Calculations on CrRh5 [Cmmm, no. 65] with DFT (PBEsol) yield a bulk modulus of 282 GPa.
Calculations on ScHfO [P4/nmm] with SevenNet-0 (machine-learned potential) yield a bulk modulus of 160 GPa.
Calculations on Zr3ScCd4 [I4mm, no. 107] with MACE-MPA-0 (machine-learned potential) yield a bulk modulus of 62 GPa.
Calculations on PdCo2InSb [P3m1, no. 156] with DFT (r2SCAN) yield a bulk modulus of 141 GPa.
With DFT (PBEsol), we obtain for Sr2MnO3 [Immm] a bulk modulus of 101 GPa.
With HSE12s, we obtain for AcLaTl2Se2S2 [P2/m, no. 10] a bulk modulus of 38 GPa.
Measurements on SnTe (Fm-3m) find a bulk modulus of 43.5 GPa (cubic, 300 K). Calculations on rock-salt stannous telluride [Fm-3m, no. 225] with DFT (PBEsol) yield a bulk modulus of 49 GPa.
With DFT (PBEsol), we obtain for LiMgAs [F-43m] a bulk modulus of 49 GPa.
With DFT (PBEsol), we obtain for Ta4Cr3RuN4 [I4mm, no. 107] a bulk modulus of 326 GPa.
Calculations on Sr6SiO8 [Fm-3m, no. 225] with DFT (PBEsol) yield a bulk modulus of 100 GPa.
With DFT (r2SCAN), we obtain for Ti2TaSb [P4/mmm] a bulk modulus of 146 GPa.
With HISS, we obtain for LiZn2ScSe4 [I-42m] a bulk modulus of 50 GPa.
With SevenNet-0 (machine-learned potential), we obtain for HfPdZn2 [P4/mmm, no. 123] a bulk modulus of 144 GPa.
Calculations on KTlS [P21/m, no. 11] with revPBE0 yield a bulk modulus of 14 GPa.
Calculations on Co4Al3Si [Im-3m, no. 229] with DFT (PBEsol) yield a bulk modulus of 205 GPa.
With Stillinger-Weber (force field), we obtain for ordered Cd0.75Hg0.25S0.75Se0.25 [R3m, no. 160] a bulk modulus of 60 GPa.
Calculations on HfNiGe2 [P4/nmm, no. 129] with hybrid DFT (HSE06) yield a bulk modulus of 133 GPa.
With DFT (PBEsol), we obtain for Rb2AlH5 [P4/mmm] a bulk modulus of 21 GPa.
With DFT (PBEsol), we obtain for Mg6S5Se [P-3m1, no. 164] a bulk modulus of 76 GPa.
Calculations on Y2AgO2 [I4/mmm, no. 139] with DFT (PBEsol) yield a bulk modulus of 84 GPa.
With MACE-MPA-0 (machine-learned potential), we obtain for MgHfGa6 [P4/mmm, no. 123] a bulk modulus of 76 GPa.
Calculations on CaAg3Ga2 [P6/mmm] with DFT (PBEsol) yield a bulk modulus of 78 GPa.
Calculations on ordered BaZr0.5Ti0.5N2 [I-4, no. 82] with DFT (PBEsol) yield a bulk modulus of 93 GPa.
With HSE12s, we obtain for TiRhPt [P63/mmc, no. 194] a bulk modulus of 247 GPa.
Calculations on Pb5C4Ge [I-4, no. 82] with DFT (PBEsol) yield a bulk modulus of 78 GPa.
Calculations on Ta3As [Pm-3n] with hybrid DFT (HSE06) yield a bulk modulus of 204 GPa.
With PET-MAD-S 1.6 (machine-learned potential), we obtain for ordered Mg0.75Cd0.25S0.25Se0.25Te0.5 [Cm, no. 8] a bulk modulus of 44 GPa.
Measurements on ScVO4 (I41/amd) find a bulk modulus of 178 GPa (zircon, 300 K, high-pressure powder XRD). Calculations on zircon scandium orthovanadate with DFT (r2SCAN) yield a bulk modulus of 164 GPa.
Calculations on La2Ti4Pd3Rh [Amm2, no. 38] with DFT (PBEsol) (remark: doubtful: it relaxed to a cell whose proportions differ from the given one's by over 8%) yield a bulk modulus of 113 GPa.
With EAM (force field), we obtain for PtPdCoNi3 [R3m] a bulk modulus of 201 GPa.
With DFT (PBEsol), we obtain for Ag3Co [I4/mmm, no. 139] (remark: not the ground state) a bulk modulus of 129 GPa.
With DFT (PBEsol), we obtain for Ti3NbN4 [Pm-3m, no. 221] a bulk modulus of 309 GPa.